When LaC2 (lanthanum carbide) in Fm-3m is calculated with MACE-MPA-0 (machine-learned potential), the volume is 18 Å³ per atom. Experiment gives LaC2 (I4/mmm) a volume of 16.95 Å³/atom (diffraction).
We ran PET-MAD-S 1.6 (machine-learned potential) on AuCu2GaTe4 in Pmm2 and found that its volume is 27 Å³ per atom.
We ran PET-OMat-S (machine-learned potential) on ordered LiMg0.5Zn0.5N in R3m and found that its bulk modulus is 106 GPa.
When MoPt2Se5Te in P3m1 is calculated with DFT-LDA (remark: doubtful: it includes the strain energy of another functional's geometry), the formation energy is -0.3 eV per atom.
When HfZrTi2Cu4Si8 in I4mm is calculated with r2SCAN meta-GGA, the density of states within about 0.4 eV of the Fermi level is 0.385 states/eV per atom.
We ran revM11 on SrZrO3 (strontium zirconium trioxide) in Cmcm (under an applied pressure of 2.5 GPa) and found that its calculated band gap is 10.9 eV.
When ordered SrTa0.5Nb0.5NO2 in P4bm is calculated with HSE06 hybrid DFT, the formation energy is -2.5 eV per atom.
When BaZrO3 in P21/m (on the lattice of BaTiO3) is calculated with DFT-LDA, the electron effective mass is 0.57 electron masses.
We ran DFT (PBEsol) on Tl2LiMnH6 in P-3m1 (under an applied pressure of 4 GPa) and found that its density is 7.840 g/cm³, its mean distance to the nearest neighbour is 1.837 Å, its shortest distance from Tl to its first shell of neighbours is 2.466 Å, its longest distance from Tl to its first shell of neighbours is 2.693 Å and its change in volume is -12.89 %.
When AlB2NSb2 in P3m1 is calculated with PET-MAD-S 1.6 (machine-learned potential), the elastic constant C44 is 59.48 GPa, the Poisson's ratio (Hill average) is 0.223, the longitudinal speed of sound in a polycrystal is 6.270 km/s, the transverse speed of sound in a polycrystal is 3.745 km/s and the elastic Debye temperature is 491.1 K.
When SrMnSb2 in P4/nmm is calculated with SCAN+rVV10, the magnetic moment is 0.0 μB per atom.
We ran DFT (PBEsol) on HgMn6Se7 in I-4m2 and found that its magnetic moment is 2.1 μB per atom.
We ran vdW-DF2 on FeSn8 in P-62m and found that its volume is 31 Å³ per atom.
We ran r2SCAN meta-GGA on Ir3Co in I4/mmm (uniaxial [001] strain of +2%) (remark: doubtful) and found that its volume is 14 Å³ per atom.
When Y3NiAg2 in P4/mmm is calculated with AM05 (remark: doubtful: it includes the strain energy of another functional's geometry), the formation energy is -0.3 eV per atom.
When CsTlVF2Br4 in I-4m2 is calculated with MS2, the magnetic moment is 0.1 μB per atom.